| Compound | Space group | Method | Result | measured |
|---|---|---|---|---|
| Ba$_{7}$Mg$_{26}$P$_{7}$ | P4/mmm, tetragonal | PBEsol | max. atomic moment 0.23 Bohr magnetons; saturation magnetization 0.00 T; unsigned degree of spin polarisation at E$_{F}$ 5 % | - |
| In$_{2}$HSe$_{3}$I | Cm, monoclinic | r2SCAN+rVV10 | cohesive energy per atom 2.92 eV/atom | - |
| CaCu$_{2}$SiSe$_{4}$ | I222, orthorhombic | r2SCAN, averaged at 300 K | mean hole effective mass m$_{h}$* 0.366 m_0 | - |
| Nb$_{5}$Si$_{3}$C | P6$_{3}$/mcm, hexagonal | PBEsol, at 300 K with vibrations | V(300 K) from PBEsol including phonons 14.54 A^3/atom | - |
| RuIr$_{3}$B | R3m, rhombohedral | r2SCAN | atomic volume 13 A^3/atom | - |
| Na$_{2}$TiAs$_{2}$ | Ibam, orthorhombic | r2SCAN+rVV10 | net spin moment 0.0 μ_B/atom | - |
| chromium silicon telluride | P$\bar{3}$1m, trigonal | r2SCAN+rVV10 | net spin moment 0.0 μ_B/atom | CrSiTe3 (layered van der Waals honeycomb, R-3): saturation moment per atom = 0.6 μB (single crystal, 2 K, isothermal magnetization) |
| FeZrS | F$\bar{4}$3m, cubic | r2SCAN | net spin moment 0.0 μ_B/atom | - |
| Ge$_{3}$TeI$_{2}$Br$_{2}$ | C2, monoclinic | r2SCAN+rVV10 | ΔH$_{f}$ -0.3 eV/atom | - |
| TlICl$_{2}$ | R$\bar{3}$m, rhombohedral | r2SCAN | optical permittivity ε$_{opt}$ 4.66 | - |
| NaB5C | Pnma | an independent-particle absorption spectrum (r2SCAN+rVV10, shifted to HSE06's gap) | IPA optical dielectric constant 5.75; independent-particle birefringence Δn in the long-wavelength limit 0.064; long-wavelength refractive index (IPA) 2.40; polarization-dependent absorption edge shift 1.25 eV; theoretical blueshift of the optical absorption onset from the electronic band gap 1.12 eV | - |
| CsHgScSe$_{3}$ | Pnma, orthorhombic | r2SCAN+rVV10 | minimum optical vibrational frequency 17 cm-1; top of the phonon spectrum at Γ with the LO–TO correction applied 273 cm-1; total width of the hyperbolic bands 156 cm-1; wavenumber of the lowest infrared-active vibration 21 cm-1 | - |
| NaLi$_{2}$Pd$_{3}$ | R3m, rhombohedral | PBEsol | electrical resistivity at 300 K 7 μΩ-cm | - |
| LiAlSiS$_{4}$ | I$\bar{4}$, tetragonal | r2SCAN | theoretical energy band gap 2.8 eV | - |
| K3S2 | Immm | r2SCAN+rVV10 | net spin moment 0.0 μ_B/atom | - |
| Ga | R-3m | r2SCAN | net spin moment 0.0 μ_B/atom | - |
| CsCl-type HfOs | - | phonons alone in PBEsol, at 300 K, with spin-orbit coupling | phonon contribution to the electrical resistivity at 300 K, including spin-orbit effects 4.10 μΩ-cm; conduction-electron mean free path at 300 K with spin-orbit effects included 70.4 nm | - |
| Ge$_{4}$Te$_{3}$I$_{2}$ | P$\bar{3}$m1, trigonal | r2SCAN+rVV10 | theoretical energy band gap 0.6 eV | - |
| B$_{2}$OS$_{2}$ | C2/c, monoclinic | r2SCAN+rVV10 | theoretical energy band gap 3.3 eV | - |
| PbBeGeO$_{4}$ | I$\bar{4}$, tetragonal | DD-r2SCANH with spin-orbit coupling | theoretical energy band gap 5.1 eV | - |
| RbIrP | P4/nmm, tetragonal | vdW-DF3-opt2 | crystallographic density D$_{x}$ 6.09 g/cc; signed distance to the hull of all other phases (positive above) 0 meV atom⁻¹; electronic DOS g(E$_{F}$) 0.52 per eV per atom | - |
| CuAlI$_{4}$ | P$\bar{4}$3m, cubic | r2SCAN+rVV10 | theoretical energy band gap 0.7 eV | - |
| Cs$_{3}$Zr$_{4}$Se$_{8}$ | Pm, monoclinic | r2SCAN+rVV10 | signed spin polarisation of the current (majority +, minority −) 0.0 %; root-mean-square band velocity at E$_{F}$ 4.02 10⁵ m/s; min. plasma freq. over all directions 0.20 eV; ρλ figure of merit 42.0 10⁻¹⁶ Ω m²; (ρλ)_min (best transport axis) 19.9 10⁻¹⁶ Ω m²; maximum plasma frequency over all directions 3.31 eV | - |
| Cs$_{2}$Au$_{3}$TlSb$_{2}$ | P$\bar{3}$m1, trigonal | PBEsol | theoretical energy band gap 0.8 eV | - |